Simulation summary

TiTcN2 (Pmmn) | DFT (r2SCAN) | average volume per atom: 9.5 Å³/atom
Al4GeS4 (Pa-3) | DFT (r2SCAN) | average volume per atom: 21.3 Å³/atom
Nb2CBi2 (R-3m) | r2SCAN+D4 | average volume per atom: 21.0 Å³/atom
La36CrW5O72 (P-1) | DFT (r2SCAN) | average volume per atom: 16.0 Å³/atom
Sc3OsC4 (Immm) | DFT (PBEsol) | average volume per atom: 11.3 Å³/atom [measured: volume 11.51 Å³/atom (293 K, diffraction)]
Ta5Os (C2/m) | DFT (r2SCAN) | average volume per atom: 17.2 Å³/atom
Ag2HgSnSeS3 (P1) | hybrid DFT (HSE06) | average volume per atom: 25.8 Å³/atom
Ba4AlSi3 (Pmm2) | revTPSS | average volume per atom: 32.6 Å³/atom
CaMg3Cu (Pnma) | DFT (r2SCAN) | average volume per atom: 23.2 Å³/atom
La4Te2I3 (P-3m1) | r2SCAN+rVV10 | average volume per atom: 36.6 Å³/atom
α-MgSO4 | DFT (r2SCAN) | average volume per atom: 11.0 Å³/atom [measured: volume 10.96 Å³/atom (4 K, diffraction)]
La23AgAl72 (P-6m2) | DFT (r2SCAN) | average volume per atom: 22.3 Å³/atom
SmPtCd (P-62m) | DFT (r2SCAN) | average volume per atom: 22.3 Å³/atom
Hg8Cd7WTe8S8 (P1) | r2SCAN+rVV10 | average volume per atom: 29.8 Å³/atom
Sr3SiCl2 (Immm) | r2SCAN+rVV10 | average volume per atom: 30.6 Å³/atom
defect chalcopyrite HgIn2Te4 | hybrid DFT (HSE06) | average volume per atom: 36.2 Å³/atom [measured: volume 33.81 Å³/atom (diffraction)]
CaNiF5 (C2/c) | DFT (r2SCAN) | average volume per atom: 14.0 Å³/atom
Sc2Rh5Sb (Pbam) | DFT (r2SCAN) | average volume per atom: 15.6 Å³/atom
HfZr7Mo8O32 (I-42m) | r2SCAN+U | average volume per atom: 10.5 Å³/atom
TbAl (Cmcm), NSP calculation | DFT (r2SCAN) | average volume per atom: 24.8 Å³/atom
SrAg2SiS4 (I222) | DFT (r2SCAN) | average volume per atom: 22.0 Å³/atom
Zr2CBi2 (R-3m) | r2SCAN+rVV10 | average volume per atom: 22.6 Å³/atom
Sr2TaO3N (Immm) | DFT (r2SCAN) | average volume per atom: 14.7 Å³/atom
Sc2Ti2O7 (C2/m) | DFT (r2SCAN) | average volume per atom: 13.1 Å³/atom